Calculated properties

rhombohedral CuCrO2 (copper(I) chromite) (R-3m, rhombohedral)
functional: PBE
isotropic shear modulus: 52.2 GPa
polycrystalline elastic modulus E: 140 GPa
ν_iso: 0.344
single-crystal elastic constant C11: 194 GPa
single-crystal elastic constant C12: 71.9 GPa
single-crystal elastic constant C13: 135 GPa
experiment: C11 = 242 GPa (experimental value quoted from Aktas et al.)

BIBO (BIBO)
functional: BEEF-vdW
isotropic shear modulus: 26.4 GPa
polycrystalline elastic modulus E: 67.6 GPa
ν_iso: 0.282
single-crystal elastic constant C11: 167 GPa
single-crystal elastic constant C12: 68.5 GPa
single-crystal elastic constant C13: 58.1 GPa

kagome-staircase nickel orthovanadate
functional: r²SCAN0
isotropic shear modulus: 76.7 GPa
polycrystalline elastic modulus E: 197 GPa
ν_iso: 0.283
single-crystal elastic constant C11: 241 GPa
single-crystal elastic constant C12: 99.1 GPa
single-crystal elastic constant C13: 96.6 GPa

magnesite (magnesium carbonate)
functional: HSE06
isotropic shear modulus: 68.5 GPa
polycrystalline elastic modulus E: 171 GPa
ν_iso: 0.248
single-crystal elastic constant C11: 260 GPa
single-crystal elastic constant C12: 76.4 GPa
single-crystal elastic constant C13: 57.0 GPa
experiment: shear modulus = 67.93 GPa (calcite type, 298 K, Hill average of single-crystal stiffnesses, ultrasonic pulse), Young's modulus = 169.7 GPa (magnesite), Poisson's ratio = 0.25, C11 = 259 GPa (magnesite), C12 = 82.9 GPa (Brillouin spectroscopy), C13 = 58.8 GPa (ultrasonic)

ZnCr2O4 (Fd-3m)
functional: revPBE+D3
isotropic shear modulus: 61.7 GPa
polycrystalline elastic modulus E: 166 GPa
ν_iso: 0.347
single-crystal elastic constant C11: 247 GPa
single-crystal elastic constant C12: 149 GPa
single-crystal elastic constant C13: 149 GPa

orthorhombic AsCeRh (Pnma, orthorhombic)
functional: LDA
isotropic shear modulus: 36.7 GPa
polycrystalline elastic modulus E: 99.1 GPa
ν_iso: 0.350
single-crystal elastic constant C11: 88.7 GPa
single-crystal elastic constant C12: 77.7 GPa
single-crystal elastic constant C13: 107 GPa

fcc elemental lead
functional: AM05
isotropic shear modulus: 12.7 GPa
polycrystalline elastic modulus E: 34.9 GPa
ν_iso: 0.372
single-crystal elastic constant C11: 54.0 GPa
single-crystal elastic constant C12: 41.1 GPa
single-crystal elastic constant C13: 41.1 GPa
experiment: shear modulus = 5.5 GPa (typical value), Young's modulus = 16 GPa (thin rod), Poisson's ratio = 0.44 (polycrystal, 295 K), C11 = 48 GPa (fcc, single crystal), C12 = 42.31 GPa (fcc, single crystal, 296 K)

hexagonal cadmium(II) selenide
functional: B3LYP
isotropic shear modulus: 16.6 GPa
polycrystalline elastic modulus E: 44.3 GPa
ν_iso: 0.333
single-crystal elastic constant C11: 67.8 GPa
single-crystal elastic constant C12: 35.6 GPa
single-crystal elastic constant C13: 28.9 GPa
experiment: shear modulus = 15 GPa (polycrystal, 298 K), Young's modulus = 50 GPa, Poisson's ratio = 0.37, C11 = 74.6 GPa, C12 = 45.16 GPa (hexagonal, single crystal, 298 K), C13 = 39.3 GPa (at room temperature, on a single crystal)

B2 nickel monoaluminide (Pm-3m, cubic)
functional: PBE+D3
isotropic shear modulus: 81.9 GPa
polycrystalline elastic modulus E: 212 GPa
ν_iso: 0.297
single-crystal elastic constant C11: 227 GPa
single-crystal elastic constant C12: 148 GPa
single-crystal elastic constant C13: 148 GPa
experiment: shear modulus = 71.5 GPa (B2, 298 K), Young's modulus = 190 GPa, Poisson's ratio = 0.307, C11 = 212 GPa (B2, single crystal, 298 K), C12 = 143 GPa (B2, single crystal, 298 K)

monoclinic KPb2Cl5 (potassium lead chloride) (P2_1/c, monoclinic)
functional: PBEsol
remark: it relaxed far from the starting structure
isotropic shear modulus: 11.7 GPa
polycrystalline elastic modulus E: 30.6 GPa
ν_iso: 0.303
single-crystal elastic constant C11: 44.3 GPa
single-crystal elastic constant C12: 20.6 GPa
single-crystal elastic constant C13: 20.7 GPa
experiment: shear modulus = 11.1 GPa (monoclinic, G55 component), Young's modulus = 29.9 GPa (single crystal, E1, along axis 1, approximate)

α-trimagnesium dibismuthide
functional: vdW-DF3-opt2
isotropic shear modulus: 16.0 GPa
polycrystalline elastic modulus E: 42.0 GPa
ν_iso: 0.315
single-crystal elastic constant C11: 62.8 GPa
single-crystal elastic constant C12: 32.6 GPa
single-crystal elastic constant C13: 19.5 GPa
experiment: shear modulus = 13.4 GPa (resonant ultrasound spectroscopy), Young's modulus = 36 GPa (by resonant ultrasound spectroscopy)

body-centered cubic metallic lithium
functional: PBE
isotropic shear modulus: 4.48 GPa
polycrystalline elastic modulus E: 12.1 GPa
ν_iso: 0.354
single-crystal elastic constant C11: 15.0 GPa
single-crystal elastic constant C12: 13.3 GPa
single-crystal elastic constant C13: 13.3 GPa
experiment: shear modulus = 4 GPa (298 K, Hill average of elastic constants measured by nanoindentation), Young's modulus = 11.5 GPa (bcc), Poisson's ratio = 0.36 (bcc), C11 = 13.5 GPa (cubic, single crystal, 298 K, adiabatic), C12 = 11.4 GPa (bcc, 298 K)

bcc elemental chromium
functional: vdW-DF2
isotropic shear modulus: 111 GPa
polycrystalline elastic modulus E: 272 GPa
ν_iso: 0.225
single-crystal elastic constant C11: 382 GPa
single-crystal elastic constant C12: 56.3 GPa
single-crystal elastic constant C13: 56.3 GPa
experiment: shear modulus = 115.3 GPa (bcc), Young's modulus = 279 GPa (293 K), Poisson's ratio = 0.21 (isotropic), C11 = 339.8 GPa (bcc, 298 K), C12 = 66 GPa (single crystal)

zinc-blende aluminum monophosphide
functional: SCAN
isotropic shear modulus: 52.3 GPa
polycrystalline elastic modulus E: 132 GPa
ν_iso: 0.259
single-crystal elastic constant C11: 139 GPa
single-crystal elastic constant C12: 67.5 GPa
single-crystal elastic constant C13: 67.5 GPa

cubic Laves phase cerium dialuminide
functional: rVV10
isotropic shear modulus: 48.9 GPa
polycrystalline elastic modulus E: 119 GPa
ν_iso: 0.217
single-crystal elastic constant C11: 144 GPa
single-crystal elastic constant C12: 33.5 GPa
single-crystal elastic constant C13: 33.5 GPa
experiment: Poisson's ratio = 0.168

ZrGeO4 (I41/a)
functional: PBE0
isotropic shear modulus: 99.9 GPa
polycrystalline elastic modulus E: 262 GPa
ν_iso: 0.312
single-crystal elastic constant C11: 431 GPa
single-crystal elastic constant C12: 183 GPa
single-crystal elastic constant C13: 142 GPa

ZnTe (zinc telluride)
functional: PBE
isotropic shear modulus: 22.5 GPa
polycrystalline elastic modulus E: 57.5 GPa
ν_iso: 0.278
single-crystal elastic constant C11: 62.9 GPa
single-crystal elastic constant C12: 33.2 GPa
single-crystal elastic constant C13: 33.2 GPa
experiment: shear modulus = 23.5 GPa, Young's modulus = 61 GPa (literature aggregate value), Poisson's ratio = 0.3, C11 = 71.3 GPa (300 K), C12 = 40.78 GPa (cubic, single crystal, 298 K, constant E)

zinc-blende CdS (F-43m)
functional: vdW-DF-cx
isotropic shear modulus: 15.7 GPa
polycrystalline elastic modulus E: 43.2 GPa
ν_iso: 0.380
single-crystal elastic constant C11: 71.1 GPa
single-crystal elastic constant C12: 54.3 GPa
single-crystal elastic constant C13: 54.3 GPa
experiment: CdS (P63mc): shear modulus = 15 GPa, Poisson's ratio = 0.364 (isotropic average of measured elastic constants); CdS (hexagonal, P63mc): Young's modulus = 42 GPa (polycrystal, 293 K)

bcc elemental tantalum
functional: SCAN
isotropic shear modulus: 54.7 GPa
polycrystalline elastic modulus E: 151 GPa
ν_iso: 0.379
single-crystal elastic constant C11: 285 GPa
single-crystal elastic constant C12: 169 GPa
single-crystal elastic constant C13: 169 GPa
experiment: shear modulus = 68.9 GPa (293 K, isotropic aggregate), Young's modulus = 186 GPa (wire), Poisson's ratio = 0.342 (fiber), C11 = 260.9 GPa (single crystal, 300 K), C12 = 154.5 GPa (bcc, 298 K)

zinc-blende copper monobromide
functional: PBE+D3
isotropic shear modulus: 10.7 GPa
polycrystalline elastic modulus E: 29.9 GPa
ν_iso: 0.402
single-crystal elastic constant C11: 58.4 GPa
single-crystal elastic constant C12: 47.1 GPa
single-crystal elastic constant C13: 47.1 GPa
experiment: C11 = 43.5 GPa, C12 = 34.9 GPa

orthorhombic CdSb (cadmium monoantimonide) (Pbca, orthorhombic)
functional: OFR2
isotropic shear modulus: 21.2 GPa
polycrystalline elastic modulus E: 55.2 GPa
ν_iso: 0.305
single-crystal elastic constant C11: 71.1 GPa
single-crystal elastic constant C12: 34.8 GPa
single-crystal elastic constant C13: 30.7 GPa

cubic yttrium(III) oxide (Ia-3, cubic)
functional: r²SCAN0
isotropic shear modulus: 70.1 GPa
polycrystalline elastic modulus E: 183 GPa
ν_iso: 0.304
single-crystal elastic constant C11: 233 GPa
single-crystal elastic constant C12: 117 GPa
single-crystal elastic constant C13: 117 GPa
experiment: shear modulus = 66.3 GPa (cubic), Young's modulus = 180 GPa (ceramic, 298 K), Poisson's ratio = 0.3 (cubic, 293 to 1273 K), C11 = 223.6 GPa (single crystal, 295 K, Brillouin spectroscopy), C12 = 101 GPa (cubic, single crystal, 298 K)

Lu (P63/mmc)
functional: r²SCAN+rVV10
isotropic shear modulus: 37.2 GPa
polycrystalline elastic modulus E: 89.2 GPa
ν_iso: 0.199
single-crystal elastic constant C11: 102 GPa
single-crystal elastic constant C12: 34.4 GPa
single-crystal elastic constant C13: 17.4 GPa
experiment: shear modulus = 27.2 GPa (single crystal, Hill average of measured single-crystal constants), Young's modulus = 68.4 GPa (hcp), Poisson's ratio = 0.261 (298 K), C11 = 86.2 GPa (295 K, measured values compiled by Hearmon), C12 = 32 GPa (hcp, single crystal, 300 K), C13 = 28 GPa (hcp, single crystal, 300 K, adiabatic)

scandium orthoaluminate perovskite
functional: PBE0
isotropic shear modulus: 131 GPa
polycrystalline elastic modulus E: 331 GPa
ν_iso: 0.260
single-crystal elastic constant C11: 467 GPa
single-crystal elastic constant C12: 160 GPa
single-crystal elastic constant C13: 139 GPa
experiment: shear modulus = 140 GPa (perovskite, isotropic aggregate value)